Calculated properties

Calculations on SrNi2As2 in I4/mmm with GGA-PBE yield a volume of 18.2 Å³/atom.

Calculations on InTe in I4/mcm with r²SCAN yield a theoretical energy gap of 0.20 eV. As measured, it has a band gap of 0.4 eV (tetragonal TlSe-type, 77 K, scanning tunnelling spectroscopy).

Calculations on SrPbTi2O6 in P4/mmm (+1.5% biaxial strain in the (001) plane, other dimensions held) with r²SCAN yield an average nearest-neighbor distance of 2.140 Å, a minimum distance from Sr to its nearest neighbors of 2.774 Å and a largest Sr–ligand distance in the first coordination shell of 2.817 Å.

Calculations on ordered MgGe0.5Si0.5O3 in R3 with MACE-MPA-0 (machine-learned potential) yield a G_VRH of 105.6 GPa, a Hill Young's modulus E_H of 263.9 GPa, a single-crystal elastic constant C11 of 372.1 GPa, a single-crystal elastic constant C12 of 131.6 GPa, a single-crystal elastic constant C13 of 70.47 GPa and a single-crystal elastic constant C33 of 309.6 GPa.

Calculations on BaAl2ZrO6 in P4/mmm with PBE0@PBE yield a theoretical direct band gap of 4.793 eV.

With DFT-LDA, we obtain for ordered Sn0.5Ge0.5Se0.5Te0.5 in R3m (+1% uniaxial strain along [0001]) (remark: without LO-TO splitting) a highest-frequency Γ mode without LO–TO splitting of 175 cm-1.

With PET-OMAD-S+D3(BJ) (machine-learned potential), we obtain for ordered Cd0.5Zn0.5Se in R3m (+1% biaxial strain in the (0001) plane) a minimum optical phonon frequency ω_min at the Γ point (imaginary modes negative) of 39.18 cm-1.

Calculations on a freestanding sheet of ordered Cd0.5Hg0.5Br2 (+3.2% uniaxial strain in its plane, at right angles to a shortest lattice vector) with PBE+D3(BJ) yield an EA of 4.95 eV.

With revPBE, we obtain for CuInPI in I212121 (+1.5% shear strain between [010] and [001]) (remark: doubtful: the differences between the cells may be largely numerical noise or rounding) a hole effective mass (harmonic mean over directions) of 0.227 m_e.

Calculations on cubic SrSnO3 with GGA-PBEsol yield a theoretical energy gap of 0.94 eV. In the lab, SrSnO3 (Pnma) shows an optical gap of 4.1 eV (roughly, an indirect gap, at an unstated temperature).

Calculations on V2S5 in Pmmn with PET-OMat-S (machine-learned potential) yield an enthalpy of formation of -0.52 eV per atom.

With GGA-PBE, we obtain for SnSeTe in P3m1 an electronic density of states near the Fermi level (within about 0.2 eV) of 0.516 states/eV per atom and an average band velocity magnitude at E_F of 7.210 10⁵ m/s.

Calculations on InB3Al2N6 in P3m1 with SevenNet-0 (machine-learned potential) (remark: without LO-TO splitting) yield a highest-frequency Γ mode without LO–TO splitting of 1211 cm-1.

Calculations on ordered HgS0.5Se0.5 in Cm with PET-OMAD-S (machine-learned potential) yield an elastic Debye temperature θ_D of 144.1 K.

With r²SCAN+rVV10, we obtain for TaZrTe4 in P2/m (on the lattice of TaPtTe4) an average nearest-neighbor distance of 2.819 Å and an average of the 6 shortest interatomic distances from the Zr site of 2.885 Å.

Calculations on fresnoite-type Rb2V3O8 with PBE+U yield a volume of 18.3 Å³/atom.

Calculations on Cs2LiInCl6 in P4/mmm (+2.4% uniaxial strain along [110]) with HSE06@PBE yield a theoretical direct band gap of 2.446 eV.

With rev-vdW-DF2, we obtain for SnWTe4 in P-6m2 (+3% biaxial strain in the (0001) plane) a volume of 29.7 Å³/atom.

With GGA-PBE, we obtain for YGaAlN3 in Imm2 an enthalpy of formation of -0.80 eV per atom.

With GGA-PBEsol, we obtain for Hg2ZnS2Se in P3m1 a theoretical energy gap of 0.00 eV.

Calculations on δ-HfN with GGA-PBE yield a volume of 11.8 Å³/atom. Experiment gives it a volume of 11.53 Å³/atom (diffraction).

Calculations on TiSnO4 in Pnc2 (-2.4% uniaxial strain along [010], other dimensions held) with GGA-PBE yield an electron effective mass m* of 1.17 m_e.

Calculations on CdSnBr6 in R3 with PET-OMAD-S+D3(BJ) (machine-learned potential) yield a minimum optical phonon frequency ω_min at the Γ point (imaginary modes negative) of 44.81 cm-1.

With GGA-PBE, we obtain for ordered BaHf0.5Zr0.5O3 in Fm-3m (-3% biaxial strain in the (001) plane, other dimensions held) an electron effective mass m* of 0.44 m_e.

With r²SCAN, we obtain for monoclinic Na2CO3 (-0.75% biaxial strain in the (001) plane) an electron effective mass m* of 0.61 m_e.

Calculations on Al3B5N8 in P3m1 (at 3 GPa) with r²SCAN+D3(BJ) yield a volume strain ε_V of -5.860 %.

Calculations on Mn3AuZn2 in Cmmm with MACE-MPA-0 (machine-learned potential) (remark: without LO-TO splitting) yield a highest-frequency Γ mode without LO–TO splitting of 221 cm-1.

Calculations on ordered Nb0.5Ta0.5Si in Immm with r²SCAN yield a theoretical energy gap of 0.00 eV.

With HSE, we obtain for TaVMoO8 in Cm (+2% uniaxial strain along [001], other dimensions held) a theoretical direct band gap of 2.786 eV.

Calculations on ScH2Cl in P6/mmm with GGA-PBEsol yield a single-crystal elastic constant C33 of 295.6 GPa, a single-crystal elastic constant C44 of 9.23 GPa and a Poisson's ratio from the Hill-averaged bulk and shear moduli of 0.300.

Calculations on Si4GeC3 in P-43m (+3% biaxial strain in the (001) plane, other dimensions held) with CHGNet 0.3.0 (machine-learned potential) yield a strain energy per atom of 25.27 meV per atom and an average in-plane normal stress (+ tensile, − compressive) of 10.14 GPa.

Calculations on AsFeO3 in R3m with CHGNet 0.3.0 (machine-learned potential) yield a volume of 13.7 Å³/atom.